crystal & space group & case & method & cell volume per atom [A^3/atom] & lab value \\
\hline
La2ScSi2 & Immm & - & PET-OMAD-S (machine-learned potential) & 24.8 & - \\
LaAgCu$_4$ & F$\bar{4}$3m & - & DFT-LDA & 14.9 & - \\
InBNP & R3m & 5 GPa & r2SCAN meta-GGA & 13.4 & - \\
Cd$_4$ZnSeTe$_4$ & R3m & - & r2SCAN meta-GGA & 32.6 & - \\
CdGeSe$_2$ & P4/mmm & - & rVV10 & 24.0 & - \\
CsAuC$_2$ & P4$_2$/mmc & - & DFT (PBEsol) & 29.1 & - \\
NiNb$_2$O$_6$ & C2/m & - & HSE06 hybrid DFT & 12.1 & NiNb2O6 (Pbcn): volume = 11.16 Å³/atom (diffraction) \\
BaCaCu$_4$In$_2$ & Pmm2 & - & DFT (PBEsol) & 20.7 & - \\
CaAg$_2$S$_2$ & P$\bar{3}$m1 & - & revTPSS & 20.5 & - \\
LuLaN$_2$ & R$\bar{3}$m & - & r2SCAN meta-GGA & 15.8 & - \\
L12-ordered Ni$_3$Co & - & - & r2SCAN meta-GGA & 10.6 & - \\
zinc-blende GeC & - & - & SCAN+rVV10 & 11.9 & - \\
SnC5Si2 & I-4 & - & rev-vdW-DF2 & 10.4 & - \\
A15 Ta3Au & Pm-3n & - & DFT (PBEsol) & 17.4 & volume = 17.78 Å³/atom (diffraction) \\
Pd$_9$Cd$_2$In & P$\bar{3}$m1 & - & PET-MAD-S 1.6 (machine-learned potential) & 15.9 & - \\
ZrGaAl$_2$ & I4/mmm & - & PET-OMAD-S (machine-learned potential) & 17.2 & - \\
GeSi3 & Pmmn & - & MACE-MPA-0 (machine-learned potential) & 21.1 & - \\
Bi2ZrO5 & Cmc21 & - & DFT-LDA & 15.8 & - \\
Re$_3$FeB$_4$ & Pm & - & PET-OMat-S (machine-learned potential) & 9.7 & - \\
CuNbAl$_2$ & P4/mmm & - & r2SCAN meta-GGA & 14.7 & - \\
AlB$_2$N$_3$ & Cm & uniaxially strained by -3% along [100] & r2SCAN+rVV10 & 8.4 & - \\
NaLiCuPS$_4$ & I$\bar{4}$ & under biaxial strain of +1.6% in the (001) plane & DFT (PBEsol) & 19.2 & - \\
orthorhombic SiSe$_2$ & - & - & r2SCAN+D3(BJ) & 28.0 & volume = 28.28 Å³/atom (diffraction) \\
SrZnCdF6 & P312 & -1% biaxial strain in the (0001) plane & MN15 & 15.2 & - \\
Hf$_2$ZrCN$_2$ & P3m1 & uniaxially strained by +3% along [11$\bar{2}$0] & SCAN+rVV10 & 12.1 & - \\
BaIr$_2$BAs & I4mm & - & DFT (PBEsol) & 18.8 & - \\
BiSbGeO$_5$ & Cm & - & MACE-MPA-0 (machine-learned potential) & 15.3 & - \\
TaPd$_6$Sn & P4/mmm & - & HISS & 15.5 & - \\
NaKSe & R-3m & - & DFT-LDA & 31.3 & NaKSe (Pnma): volume = 28.00 Å³/atom (diffraction) \\
tetragonal Cd4SSeTe2 & I-42m & - & r2SCAN meta-GGA & 31.0 & - \\
Ca$_3$Sb$_2$S$_4$Te$_2$ & R$\bar{3}$m & - & BEEF-vdW & 27.6 & - \\
AgTlSTe & I2$_1$2$_1$2$_1$ & - & DFT (PBEsol) & 29.1 & - \\